Simulation summary

Calculations on matlockite-type CaFCl with PBE0@PBE yield a calculated band gap Eg of 8.20 eV.
Calculations on BiSb3Se3Te3 in R3m (-0.8% uniaxial strain along [100]) with PBE+D3(BJ) yield a calculated band gap Eg of 0.22 eV.
With PBE0, we obtain for ScCu2InO4 in No. 12 (+3% biaxial strain parallel to (010), zero out-of-plane strain) a calculated band gap Eg of 2.96 eV.
Calculations on TiTaCoAl3 in No. 38 with vdW-DF-cx yield a calculated band gap Eg of 0.00 eV.
With PBE0, we obtain for SrMg2N2 in No. 164 (-3.6% isotropic strain within the (0001) plane) a calculated band gap Eg of 3.52 eV.
Calculations on VAu4 in No. 87 (+2.4% isotropic strain within the (110) plane) with GGA-PBEsol yield a calculated band gap Eg of 0.00 eV.
With HSE06@PBE, we obtain for a sheet of SnPS3 a calculated band gap Eg of 2.27 eV.
With HSE06@PBE, we obtain for InGaS3 in No. 12 a calculated band gap Eg of 1.73 eV. When InGaS3 (P61) is measured, the band gap is 2.73 eV (imaging spectroscopic ellipsometry).
With TPSS, we obtain for Cs4PF in No. 31 a calculated band gap Eg of 0.00 eV.
With GGA-PBEsol, we obtain for BaPbCu2O4 in No. 38 a calculated band gap Eg of 0.00 eV.
With LDA, we obtain for RuBr3 in No. 193 (+2.4% isotropic strain within the (0001) plane) a calculated band gap Eg of 0.00 eV.
Calculations on Ga2AlN3 in No. 164 (at 8 GPa) with r2SCAN+rVV10 yield a calculated band gap Eg of 2.51 eV. Experimentally, Ga2AlN3 (alloy, P63mc) has a band gap of 4.09 eV (film, photoluminescence peak).
Calculations on HfSnS4 in No. 156 (+0.75% shear, axes [1-100] and [11-20]) with GW (G0W0 from PBE) yield a calculated band gap Eg of 1.99 eV.
With GGA-PBE, we obtain for YSc3AlN5 in No. 160 (remark: doubtful: the gap is so narrow that the bands may be crossed or inverted) a calculated band gap Eg of 0.13 eV.
Calculations on Fe2CoPtNi4 in Pmmm with SCAN yield a calculated band gap Eg of 0.00 eV.
Calculations on ScAuZn in No. 63 (in the unit cell of ScPdZn) with AM05 yield a calculated band gap Eg of 0.00 eV.
Calculations on Nb4CN3 in No. 166 with GGA-PBEsol yield a calculated band gap Eg of 0.00 eV.
With GW (G0W0 from PBEsol), we obtain for ZrSiC2 in No. 160 (+4.5% biaxial strain parallel to (0001), zero out-of-plane strain) a calculated band gap Eg of 1.59 eV.
With HSE06@PBE, we obtain for a sheet of WMoS2Se2 a calculated band gap Eg of 2.11 eV.
With B3PW91, we obtain for NaCl-type CaSe (+2.25% shear, axes [001] and [110]) a calculated band gap Eg of 3.34 eV. Experiment gives unstrained CaSe (NaCl type, Fm-3m) a band gap of 3.85 eV (single crystal, 2 K, indirect, X conduction band to Γ valence band).
With GGA-PBE, we obtain for matlockite-type BaFBr a calculated band gap Eg of 4.86 eV. Experimentally, it has a band gap of 8.3 eV (excitation spectrum threshold).
Calculations on β-MoSi2 in P6222 (+1.6% uniaxial strain along [1-100]) with TPSS (remark: doubtful: so small a gap may close between the k-points) yield a calculated band gap Eg of 0.06 eV.
With PBE0@PBE, we obtain for WSSe in R3m a calculated band gap Eg of 1.90 eV. In the lab, WSSe (R3m) shows an optical gap of 1.77 eV (film, 1 layer, 295 K, micro-photoluminescence peak).
With LAK, we obtain for SrAl2Si2 in No. 164 a calculated band gap Eg of 0.00 eV.
With r2SCAN+SOC, we obtain for HfTi2W3N6 in No. 156 a calculated band gap Eg of 0.00 eV.
Calculations on Ru2CoNiPt4 in R-3m with GGA-PBEsol yield a calculated band gap Eg of 0.00 eV.
With RPBE, we obtain for ScInN2 in No. 8 (uniaxial [100] strain of -3.6%) a calculated band gap Eg of 0.92 eV.
With PBE+D3, we obtain for rock-salt SrO (at 5 GPa) (remark: doubtful) a calculated band gap Eg of 3.30 eV. In the lab, SrO (NaCl type, Fm-3m) at ambient pressure shows a band gap of 6.0 eV (approximate).
Calculations on an isolated sheet of Sn2CrWTe6 with GGA-PBEsol yield a calculated band gap Eg of 0.00 eV.
With r²SCAN, we obtain for PdNiGe4 in R-3m a calculated band gap Eg of 0.00 eV.
With HSE, we obtain for Cd4SSe2Te in No. 156 (+1% isotropic strain within the (0001) plane) a calculated band gap Eg of 0.68 eV.
With GGA-PBE, we obtain for t-HfO2 (at 10 GPa) a calculated band gap Eg of 4.65 eV. As measured, HfO2 (phase not stated) at ambient pressure has a band gap of 5.8 eV (approximate value).